r2SCAN gives the Sr-Ni-In compound SrNi₂In₂ (C2/m) a ΔE_f of -0.29 eV/atom.
r2SCAN predicts that Cs2MoI6 (P-3m1) has a ΔE_f of -1.14 eV/atom.
r2SCAN gives CdZnO2 (I41/amd) a mean atomic volume of 11.6 A^3/atom.
WC predicts that Ba3SrFe2O9 (P-3m1) (remark: doubtful) has a conduction-band effective mass of 2.59 mₑ.
HSE06 gives Mn₆Cd₄TeS₃Se₆ (Pm) (fixed Cd₄Zn₆TeS₃Se₆ cell) a magnetic moment of 1.50 Bohr magnetons per atom.
r2SCAN gives hafnium cobalt vanadium silicide (Hf₃Co₂V₂Si₅) (Pmm2) a mean atomic volume of 16.5 A^3/atom.
rVV10 predicts that USSe (Pnma) has a magnetic moment of 0.67 Bohr magnetons per atom. Experimentally, USSe (Pnma) has a saturation moment per atom of 0.3633 μB (2 K, SQUID magnetometry).
HSE06 predicts that Ag2AlGaSSe3 (P1) has a calculated minimum direct band gap of 2.093 eV.
r2SCAN+rVV10 predicts that Cs2CuNiCl6 (P-3m1) has a N(E) within ~0.2 eV of E_F of 0.517 states/eV per atom, a spin polarisation in the vicinity of the Fermi level of -100 % and a maximum atom-resolved spin moment of 1.582 μB.
HSE06 predicts that the V-Cu-Ni compound V₁₂Cu₃Ni (I4/mmm) has a N(E) within ~0.4 eV of E_F of 0.794 states/eV per atom.
LAK predicts that the Ni-Ag compound Ni₅Ag₄ (I4/mmm) (fixed Pd₅Ag₄ cell) has a N(E) within ~0.2 eV of E_F of 0.676 states/eV per atom, a spin polarisation in the vicinity of the Fermi level of -56.53 % and a maximum atom-resolved spin moment of 0.842 μB.
rev-vdW-DF2 gives MgBaPF (P4/nmm) a K_0 of 50 GPa.